DFT results

Within G0W0 with spin-orbit coupling, Ga2TeSe2 (space group I4_1md, no. 109) is found to have a computed band gap E_g of 2.80 eV.
SrScAlTiO6 (space group P2_1/c, no. 14) was studied in DD-r²SCANH with spin-orbit coupling, where its computed band gap E_g equals 7.31 eV.
ZnFe3(P2O7)2 (space group P2_1/c, no. 14) was studied in r²SCAN+U, where its computed band gap E_g equals 2.59 eV.
Within r²SCAN+U, MgV2O4 (space group I4_1/a, no. 88) is found to have a computed band gap E_g of 1.42 eV.
Zn2OS (space group I-42d, no. 122) was studied in r2SCAN, where its computed band gap E_g equals 1.72 eV. Experimentally, ZnO0.5S0.5 (alloy) has a band gap of 2.6 eV (film).
Within HSE06, MgHg2Se3 (space group Imm2) is found to have a computed band gap E_g of 0.97 eV.
Within r2SCAN, trüstedtite (Ni3Se4) is found to have a computed band gap E_g of 0.00 eV. Experiment gives Ni3Se4 (C2/m) a band gap of 0 eV (metallic, no gap).
Within DD-r²SCANH with spin-orbit coupling, orthorhombic Sb2S3 is found to have a computed band gap E_g of 1.81 eV. Measurements on it find a band gap of 1.7 eV (orthorhombic stibnite, single crystal, optical absorption).
Zn5MnO5(OH)6F (space group P3m1, no. 156) was studied in r2SCAN, where its computed band gap E_g equals 0.41 eV.
B2PS (space group P-3m1, no. 164) was studied in HSE06, where its computed band gap E_g equals 1.60 eV.
Zn3PtO5 (space group Pmma) (no spin) was studied in r2SCAN, where its computed band gap E_g equals 1.69 eV.
Within r²SCAN+rVV10, Cu4OI2 (space group P-42m, no. 111) is found to have a computed band gap E_g of 0.35 eV.
Within HSE06+D3, BCNF4 (space group Pnma, no. 62) is found to have a computed band gap E_g of 9.35 eV.
YScHfSe5 (space group C2/m, no. 12) was studied in r²SCAN+rVV10, where its computed band gap E_g equals 1.02 eV.
Al2WO6 (space group Pbcn, no. 60) was studied in HSE06, where its computed band gap E_g equals 4.01 eV.
Au2CmBr5 (space group Pmmn, no. 59) was studied in r²SCAN+rVV10, where its computed band gap E_g equals 1.41 eV.
Within HSE06, NaCa2CuS3 (space group R3m, no. 160) is found to have a computed band gap E_g of 2.52 eV.
Within r²SCAN+U, Cu2FeAlO5 (space group P-1) is found to have a computed band gap E_g of 0.89 eV.
Within HSE06, Ca2C3 (space group C2/m, no. 12) is found to have a computed band gap E_g of 1.77 eV.
Cu2ZrO4 (space group P-1) was studied in r2SCAN, where its computed band gap E_g equals 0.94 eV.
Within HSE06, ordered CaMg0.5Cd0.5AsI (space group P3m1, no. 156) is found to have a computed band gap E_g of 2.02 eV.
K23Zr12ClO36 (space group P1, no. 1) was studied in HSE06, where its computed band gap E_g equals 4.11 eV.
Within r2SCAN, RbN (space group I41/amd) is found to have a computed band gap E_g of 0.00 eV.
MgCoFe2Mo2O8 (space group C2/m) was studied in r²SCAN+U, where its computed band gap E_g equals 1.48 eV.